1. lead chloride (PbCl2), nanosheet, untwisted bilayer, Cl over a subsurface Cl site of the other layer: HSE06@PBE calculated minimum vertical band gap 4.277 eV
2. indium monoselenide (InSe), nanosheet, double layer, 180° relative rotation, Se facing a hollow of the other layer: HSE06 EA 4.31 eV
3. FeMoCo3Pt3 in P-4m2, 1 + 1 superlattice: SevenNet-l3i5 (machine-learned potential) max. Γ phonon freq. (computed cell) 256.2 1/cm
4. MoWSe2Te2 in P3m1, No. 156: PBE+D3(BJ) length of lattice vector a 3.387 Å, unit-cell parameter c 13.20 Å, density 8.773 g cm⁻³, ⟨dNN⟩ 2.600 Å, avg. distance from Se to its 3 NNs 2.543 Å
5. Zr2SiGeO8 in I-4, No. 82: r2SCAN calculated bandgap energy 4.71 eV
6. Ni2Co2GeSi3 in Pm, No. 6: PBEsol average volume per atom 11.9 Å^3/atom
7. Ga3PAsSb in P3m1, No. 156: PBEsol average volume per atom 23.7 Å^3/atom
8. Ge2Sb2S5, nanosheet, bilayer, 180° twist, S above subsurface S: r²SCAN+rVV10 VBM depth below vacuum 5.42 eV
9. Al2SbAs in P-4m2, No. 115, superlattice period 2 + 2: PBE formation energy -0.30 eV/atom
10. CoRu2W in P-6m2, No. 187: MACE-MPA-0 (machine-learned potential) bulk modulus K 300 GPa
11. marcasite-type osmium diphosphide in Pnnm, No. 58: GW (G0W0 from PBE) calculated bandgap energy 0.68 eV [observed: band gap 1.13 eV (powder, 298 K, diffuse reflectance)]
12. Cd2EuSb2 in P-3m1, No. 164: LDA magnetic moment per atom 1.39 μ_B/atom [observed: saturation moment per atom 1.39 μB (trigonal layered, CaAl2Si2 type, single crystal, 1.8 K, SQUID magnetization)]